{"compound": "triclinic ordered Hf0.5Zr0.5S2", "space_group": "#1", "method": "DFT (LDA)", "remark": "doubtful: it includes the strain energy of another functional's geometry", "ΔEf [eV/atom]": -1.69}
{"compound": "trigonal Fe2Ni", "space_group": "#164", "method": "PW91", "calculated bandgap [eV]": 0.00}
{"compound": "β-quartz silicon(IV) oxide", "system": "+1.6% equibiaxial strain in (11-20)", "method": "non-SCC DFTB (tight binding)", "cell volume per atom [Å^3/atom]": 13.2, "expt.": "unstrained SiO2 (P6222): volume 13.23 Å³/atom (diffraction)"}
{"compound": "LiNbS3", "space_group": "R3c", "system": "-1.5% biaxial strain in the (0001) plane", "method": "DFT-PBE", "hole effective mass (harmonic mean over directions) [m0]": 0.707, "E_strain [meV per atom]": 2.468, "mean biaxial stress (tension positive) [GPa]": -1.365}